Q: What does optB88-vdW give for ordered GaTe0.5Se0.5 (R3m)?
A: The volume is 28.7 Å^3/atom.

Q: What does PBEsol give for MgAg2SnS4 (I-4)?
A: The bulk modulus B is 61 GPa.

Task: estimate the PBEsol result for NaRhS2 (P-3m1).
Answer: lowest zone-center optical phonon frequency (negative if imaginary) 123.6 1/cm

Q: What does LDA give for LaZnCd (P63/mmc)?
A: The volume is 23.2 Å^3/atom.

Task: estimate the optB88-vdW result for Co3CuAl2 (P4mm).
Answer: volume 11.7 Å^3/atom

Task: estimate the PBEsol result for InN (F-43m) ((110)-plane biaxial strain: -1.5%) (remark: without LO-TO splitting).
Answer: highest phonon wavenumber at q = 0 (without LO–TO splitting) 468 1/cm
When InN (F-43m) is measured, the highest zone-centre phonon is 457 cm⁻¹ (film, Raman scattering).

Task: estimate the PBEsol result for MgBeSe2 (Cm).
Answer: formation energy per atom -0.96 eV atom⁻¹

Q: What does HSE06 give for α-TiPt ((001)-plane biaxial strain: -1%)?
A: The calculated VBM–CBM gap is 0.00 eV.

Task: estimate the N12-SX result for Au2Al2SSe3 (C2).
Answer: calculated minimum direct energy gap 2.962 eV

Q: What does r²SCAN+D4+SOC give for ordered GaSb0.2As0.8 (I-4m2)?
A: The volume is 23.6 Å^3/atom.

Task: estimate the HSE06+D3(BJ) result for H2GaBr5 (P1).
Answer: bulk modulus B 7 GPa

Q: What does r2SCAN give for Cu5Ge (R32) ((0001)-plane biaxial strain: +2.4%)?
A: The lattice constant a is 4.562 Å, the lattice parameter c is 12.34 Å, the mass per unit volume is 8.742 g/cc, the avg. NN distance r_NN is 2.551 Å, the shortest Ge–X distance (X in the first shell) is 2.558 Å and the maximum distance from Ge to its first-shell neighbors is 2.634 Å.